First-principles data

At the PBEsol level, CoVSi (F$\bar{4}$3m) (+3% uniaxial strain along [001]) shows a volume of 13 Å³ per atom. In the lab, unstrained CoVSi (Pnma) shows a volume of 12.23 Å³/atom (293 K, diffraction).
At the PBE level, PtCoO2 (R-3m) shows a volume of 11 Å³ per atom.